Simulation summary

Ga3AlSbAs3 (P3m1) by GFN1-xTB (tight binding) (remark: without LO-TO splitting) => highest Γ-point phonon frequency 316 cm-1
orthorhombic silicon diselenide, (001)-plane biaxial strain: +3% by MACE-MPA-0+D3(BJ) (machine-learned potential) (remark: without LO-TO splitting) => highest Γ-point phonon frequency 455 cm-1; vs lab value: unstrained SiSe2 (bulk chain structure of edge-sharing tetrahedra, Ibam): highest zone-centre phonon 515 cm⁻¹ (Raman)
Ni<sub>8</sub>AuCoV<sub>2</sub> (P-4m2) by MACE-MPA-0 (machine-learned potential) (remark: without LO-TO splitting) => highest Γ-point phonon frequency 410 cm-1
BeCd6Se7 (R3) by PET-OMAD-S+D3(BJ) (machine-learned potential) (remark: without LO-TO splitting) => highest Γ-point phonon frequency 467 cm-1
FeNi4Cu2 (C2/m) by EAM (force field) (remark: without LO-TO splitting) => highest Γ-point phonon frequency 281 cm-1
Rh<sub>5</sub>Fe<sub>2</sub>Si (Pbam) by PBEsol (remark: without LO-TO splitting) => highest Γ-point phonon frequency 361 cm-1
InMn<sub>4</sub>BaO<sub>7</sub> (F-43m) by MACE-MPA-0 (machine-learned potential) (remark: without LO-TO splitting) => highest Γ-point phonon frequency 523 cm-1
AlLa<sub>2</sub>Te (R-3m) by HSE06 (remark: without LO-TO splitting) => highest Γ-point phonon frequency 254 cm-1
Fe<sub>3</sub>Ti<sub>5</sub> (Cmmm) by PBEsol (remark: without LO-TO splitting) => highest Γ-point phonon frequency 332 cm-1
Hf<sub>2</sub>CBi (P6<sub>3</sub>/mmc) by HSE06 (remark: without LO-TO splitting) => highest Γ-point phonon frequency 578 cm-1
RuCoAs<sub>2</sub> (P2<sub>1</sub>/m) by PET-OMat-S (machine-learned potential) (remark: without LO-TO splitting) => highest Γ-point phonon frequency 278 cm-1
Mg2Sc2Nb (I4/mmm) by PET-MAD-S 1.6 (machine-learned potential) (remark: without LO-TO splitting) => highest Γ-point phonon frequency 239 cm-1
Ga<sub>2</sub>B<sub>3</sub>NSb<sub>4</sub> (R3m) by MACE-MPA-0 (machine-learned potential) (remark: without LO-TO splitting) => highest Γ-point phonon frequency 991 cm-1
Pt<sub>2</sub>ReSSe<sub>5</sub> (P3m1) by rVV10 (remark: without LO-TO splitting) => highest Γ-point phonon frequency 296 cm-1
Pt<sub>3</sub>YGe (P4mm) by HSE06 (remark: without LO-TO splitting) => highest Γ-point phonon frequency 303 cm-1
Hg<sub>3</sub>Cd<sub>3</sub>S<sub>2</sub>Te<sub>4</sub> (Pm) by PET-OMat-S+D3(BJ) (machine-learned potential) (remark: without LO-TO splitting) => highest Γ-point phonon frequency 261 cm-1
MgTi3Fe8 (R3m) by EAM (force field) (remark: without LO-TO splitting) => highest Γ-point phonon frequency 401 cm-1
B<sub>2</sub>NP, atomically thin sheet, with the lattice vectors of B<sub>2</sub>NAs by SevenNet-0 (machine-learned potential) (remark: without LO-TO splitting) => highest Γ-point phonon frequency 1082 cm-1
IrSrBa<sub>2</sub>S<sub>6</sub> (Fm-3m) by SevenNet-l3i5 (machine-learned potential) (remark: without LO-TO splitting) => highest Γ-point phonon frequency 401 cm-1
BaZnIn (C2/m) by PET-OMAD-S (machine-learned potential) (remark: without LO-TO splitting) => highest Γ-point phonon frequency 138 cm-1
AuSc<sub>2</sub>S (Cmcm) by PET-OMat-S (machine-learned potential) (remark: without LO-TO splitting) => highest Γ-point phonon frequency 331 cm-1
willemite-II silicon nitride, (001)-plane biaxial strain: +0.5% by PBEsol (remark: without LO-TO splitting) => highest Γ-point phonon frequency 916 cm-1; vs lab value: unstrained Si3N4 (P63/m): highest zone-centre phonon 1047 cm⁻¹ (Raman)
Ga<sub>2</sub>Al<sub>2</sub>Ca<sub>2</sub>Ba (R-3m) by PET-OMat-S (machine-learned potential) (remark: without LO-TO splitting) => highest Γ-point phonon frequency 273 cm-1
ZnRuCa<sub>2</sub>O<sub>6</sub> (I4/m) by HSE06 (remark: without LO-TO splitting) => highest Γ-point phonon frequency 789 cm-1
Yb<sub>2</sub>CN<sub>2</sub>Cl<sub>2</sub> (C2/m) by r2SCAN (remark: without LO-TO splitting) => highest Γ-point phonon frequency 2101 cm-1
magnesium antimonate (MgSb<sub>2</sub>O<sub>6</sub>) (C2/m) by CHGNet 0.3.0+D3(BJ) (machine-learned potential) (remark: without LO-TO splitting) => highest Γ-point phonon frequency 766 cm-1
alpha-manganese sulfate, -3.6% (001) biaxial strain, out-of-plane dimension fixed by r2SCAN (remark: without LO-TO splitting) => highest Γ-point phonon frequency 1268 cm-1
B<sub>3</sub>AlAs<sub>4</sub> (Amm2) by PET-OMat-S (machine-learned potential) (remark: without LO-TO splitting) => highest Γ-point phonon frequency 658 cm-1
perovskite KZnF3 (Pm-3m), +2.4% biaxial strain in the (110) plane by PBEsol (remark: without LO-TO splitting) => highest Γ-point phonon frequency 419 cm-1; vs lab value: unstrained KZnF3 (cubic perovskite, Pm-3m): highest zone-centre phonon 440 cm⁻¹ (highest of three infrared-active f1u modes, infrared absorption)
AlIn<sub>4</sub>N<sub>3</sub>As<sub>2</sub> (Cm) by PET-OMAD-S (machine-learned potential) (remark: without LO-TO splitting) => highest Γ-point phonon frequency 642 cm-1
AlMnNb (P6<sub>3</sub>/mmc) by MACE-MPA-0 (machine-learned potential) (remark: without LO-TO splitting) => highest Γ-point phonon frequency 334 cm-1
C<sub>4</sub>H<sub>4</sub>TlI<sub>3</sub>N<sub>2</sub> (P-1) by rVV10 (remark: without LO-TO splitting) => highest Γ-point phonon frequency 3106 cm-1